DFT results

| Formula | Space group | Case | Theory | Remark | Result | experimental value |
|---|---|---|---|---|---|---|
| SiIn | F4̄3m | - | LDA | - | mean NN distance 2.575 angstrom; cell parameter a 5.946 angstrom; mean In-site bond distance (CN = 4) 2.575 angstrom | - |
| Zr2S3Se | P-3m1 | - | optB88-vdW | doubtful: it includes the strain energy of another functional's geometry | ΔH_f -1.56 eV/atom | - |
| CoFe | Imma | - | PET-OMat-S (machine-learned potential) | - | ΔH_f -0.04 eV/atom | - |
| MoSn₃S₈ | R3̄m | - | PET-MAD-S 1.6 (machine-learned potential) | - | average volume per atom 23.6 Å³ per atom | - |
| Rb₂LiRhBr₆ | P3̄m1 | - | PET-MAD-S 1.6 (machine-learned potential) | - | ΔH_f -1.52 eV/atom | - |
| Ba₃Sr₃Pb₂S₂ | P4̄m2 | - | revPBE | - | average volume per atom 41.3 Å³ per atom | - |
| Au₃Pd₅Sn₈ | Pm | - | GGA-PBE | - | density of states within about 0.4 eV of the Fermi energy 0.386 states/eV per atom | - |
| ordered CdS₀.₅Se₀.₅ | C2 | - | SCAN | doubtful: it includes the strain energy of another functional's geometry | E − E(I212121 ordering) 0.465 meV per atom | - |
| CaCl₂ | Fm3̄m | - | GGA-PBEsol | - | average volume per atom 24.2 Å³ per atom | CaCl2 (Pnnm): volume = 28.09 Å³/atom (diffraction) |
| MgHfTi₂ | Pmm2 | at p = 8 GPa | GGA-PBEsol | - | density of states within about 0.2 eV of the Fermi energy 1.231 states/eV per atom | - |
| PtPdNi2 | I4/mmm | - | SevenNet-0 (machine-learned potential) | - | ΔH_f -0.05 eV/atom | - |
| CoAl₂ | P3̄m1 | - | r²SCAN | - | average volume per atom 13.4 Å³ per atom | - |